{"formula": "monoclinic La3YIn4S12", "sg": "Pm", "xc": "DFT-PBEsol", "bulk modulus B [GPa]": 71}
{"formula": "orthorhombic TaVGe", "sg": "Fmmm", "case": "in the unit cell of TaNbGe", "xc": "vdW-DF-C09", "calculated band gap [eV]": 0.00}
{"formula": "trigonal TiAg", "sg": "P-3m1", "case": "superlattice period 2 + 2", "experiment": "TiAg (P4/mmm): volume = 17.17 Å³/atom (diffraction)", "xc": "EAM (force field)", "V/N [A^3/atom]": 17.7}
{"formula": "trigonal TiP2O6F2", "sg": "P-3m1", "xc": "rVV10", "formation energy per atom [eV atom⁻¹]": -2.65}